CaMg$_{2}$Cd$_{2}$ [I4/mmm]
functional: LAK
DOS within ~0.2 eV of E$_{F}$: 0.512 states/eV per atom

CaCo$_{2}$SiGa [I4mm]
functional: r²SCAN
DOS within ~0.2 eV of E$_{F}$: 0.522 states/eV per atom

hR24-tungsten triboride
functional: optB88-vdW
DOS within ~0.2 eV of E$_{F}$: 0.105 states/eV per atom

NbWSSe3 [P3m1]
functional: HSEsol
DOS within ~0.2 eV of E$_{F}$: 0.399 states/eV per atom

ZnFeSb [P4/nmm], on the lattice of CuFeSb
functional: r²SCAN+rVV10
DOS within ~0.2 eV of E$_{F}$: 0.378 states/eV per atom
spin polarization near the Fermi level: -20.51 %
largest atomic spin magnetic moment: 2.760 Bohr magnetons

CaFeO3 [Pm-3m], on the lattice of BaFeO3
functional: LDA (VWN)
DOS within ~0.2 eV of E$_{F}$: 0.246 states/eV per atom
spin polarization near the Fermi level: -25.43 %
largest atomic spin magnetic moment: 2.870 Bohr magnetons
experiment: CaFeO3 (Pnma): ordered moment 3.5 μB (for Fe, the larger of two Fe moments, in a spiral model, at 15 K, by neutron diffraction, on a powder)

TiZr$_{2}$N [Immm]
functional: rev-vdW-DF2
DOS within ~0.2 eV of E$_{F}$: 0.806 states/eV per atom
average band velocity magnitude at E$_{F}$: 2.805 10⁵ m/s

Zr$_{2}$NbCo$_{2}$ [Immm]
functional: OFR2
DOS within ~0.2 eV of E$_{F}$: 0.916 states/eV per atom

Ti$_{2}$WCu [P4/mmm], on the lattice of Ti2WAl
functional: r²SCAN
DOS within ~0.2 eV of E$_{F}$: 0.972 states/eV per atom
average band velocity magnitude at E$_{F}$: 3.316 10⁵ m/s
intraband plasma frequency ω$_{p}$ (isotropic average): 4.490 eV
ħω_p,ab: 4.643 eV
c-axis Drude plasma frequency: 4.168 eV
ρ$_{0λ}$ averaged over transport directions: 8.971 10⁻¹⁶ Ω m²

BaAg$_{2}$Ge$_{2}$ [I4/mmm]
functional: r²SCAN
DOS within ~0.2 eV of E$_{F}$: 0.349 states/eV per atom

WRu [Pmma]
functional: HISS
DOS within ~0.2 eV of E$_{F}$: 0.771 states/eV per atom
average band velocity magnitude at E$_{F}$: 4.506 10⁵ m/s

NbTiSi [I4/mmm], on the lattice of ZrTiSi
functional: PBEsol
DOS within ~0.2 eV of E$_{F}$: 0.730 states/eV per atom

ScAu$_{4}$In [Cmmm]
functional: r²SCAN
DOS within ~0.2 eV of E$_{F}$: 0.331 states/eV per atom
intraband plasma frequency ω$_{p}$ (isotropic average): 4.995 eV
ρ$_{0λ}$ averaged over transport directions: 14.80 10⁻¹⁶ Ω m²

RhCo5 [P4/mmm], on the lattice of RhCu5
functional: TM
DOS within ~0.2 eV of E$_{F}$: 1.054 states/eV per atom
spin polarization near the Fermi level: -62.19 %
largest atomic spin magnetic moment: 1.873 Bohr magnetons

YNi$_{4}$Ga [Cmmm]
functional: HSE06
DOS within ~0.2 eV of E$_{F}$: 0.338 states/eV per atom
G$_{H}$: 64.87 GPa
aggregate Young's modulus Y (VRH): 169.5 GPa
ν$_{H}$: 0.306
longitudinal acoustic velocity (polycrystalline average): 5.439 km/s
S-wave velocity of the polycrystalline material: 2.873 km/s

ordered AlAs$_{0.4}$Sb$_{0.6}$ [R$\bar{3}$m], -3% biaxial strain in the (11-20) plane, other dimensions held
functional: r²SCAN
DOS within ~0.2 eV of E$_{F}$: 0.357 states/eV per atom
strain energy per atom: 21.67 meV/atom
avg. in-plane stress (+ = tension): -5.867 GPa

TaCu$_{2}$In [Fm$\bar{3}$m], +2% biaxial strain in the (110) plane
functional: vdW-DF3-opt1
DOS within ~0.2 eV of E$_{F}$: 0.513 states/eV per atom
average band velocity magnitude at E$_{F}$: 3.338 10⁵ m/s

Ti$_{4}$V [I4/m]
functional: HSE03
DOS within ~0.2 eV of E$_{F}$: 1.304 states/eV per atom

Zr$_{5}$Mo$_{2}$ [I4/mmm]
functional: LAK
DOS within ~0.2 eV of E$_{F}$: 1.428 states/eV per atom

Sr$_{3}$In [P4/mmm]
functional: r²SCAN+rVV10
DOS within ~0.2 eV of E$_{F}$: 0.873 states/eV per atom
average band velocity magnitude at E$_{F}$: 4.082 10⁵ m/s

Ti3Zn2In [P4/mmm]
functional: LDA
DOS within ~0.2 eV of E$_{F}$: 1.071 states/eV per atom

ordered Mo$_{0.5}$W$_{0.5}$Ge$_{2}$ [Cmmm], at 6 GPa
functional: PBEsol
DOS within ~0.2 eV of E$_{F}$: 0.241 states/eV per atom

CsCl-type ruthenium aluminide, +4.5% shear strain between [001] and [110]
functional: HSEsol
DOS within ~0.2 eV of E$_{F}$: 0.609 states/eV per atom
average band velocity magnitude at E$_{F}$: 6.832 10⁵ m/s
strain energy per atom: 11.50 meV/atom
shear stress τ: 6.330 GPa

Mg$_{2}$Rh$_{6}$C [Fm$\bar{3}$m]
functional: HSE12
DOS within ~0.2 eV of E$_{F}$: 0.438 states/eV per atom

WNb [P4$_{2}$/mmc]
functional: PBEsol
DOS within ~0.2 eV of E$_{F}$: 0.941 states/eV per atom

PtPd [P6$_{3}$/mmc], on the lattice of PtAu
functional: HISS
DOS within ~0.2 eV of E$_{F}$: 1.223 states/eV per atom
average band velocity magnitude at E$_{F}$: 4.143 10⁵ m/s

LaMgAg$_{2}$In$_{2}$ [P$\bar{3}$m1]
functional: r²SCAN
DOS within ~0.2 eV of E$_{F}$: 0.564 states/eV per atom
intraband plasma frequency ω$_{p}$ (isotropic average): 4.749 eV
ħω_p,ab: 4.986 eV
c-axis Drude plasma frequency: 4.236 eV
ρ$_{0λ}$ averaged over transport directions: 13.87 10⁻¹⁶ Ω m²
in-plane ρλ product: 12.86 10⁻¹⁶ Ω m²

Sc4As3Se [Cmmm], on the lattice of Sc4As3S
functional: r²SCAN+rVV10
DOS within ~0.2 eV of E$_{F}$: 0.225 states/eV per atom

MoPtS$_{2}$Se$_{2}$ [P$\bar{6}$m2]
functional: PBEsol
DOS within ~0.2 eV of E$_{F}$: 0.518 states/eV per atom

Zr3S4Te2 [P-3m1], +0.5% biaxial strain in the (0001) plane
functional: r²SCAN+rVV10
DOS within ~0.2 eV of E$_{F}$: 0.196 states/eV per atom
strain energy per atom: 0.557 meV/atom
avg. in-plane stress (+ = tension): 0.648 GPa

ordered Ge$_{0.5}$Si$_{3.5}$C [R3m], at 4 GPa
functional: r²SCAN
DOS within ~0.2 eV of E$_{F}$: 0.079 states/eV per atom

SnAuAgIn [I$\bar{4}$m2]
functional: LDA
DOS within ~0.2 eV of E$_{F}$: 0.375 states/eV per atom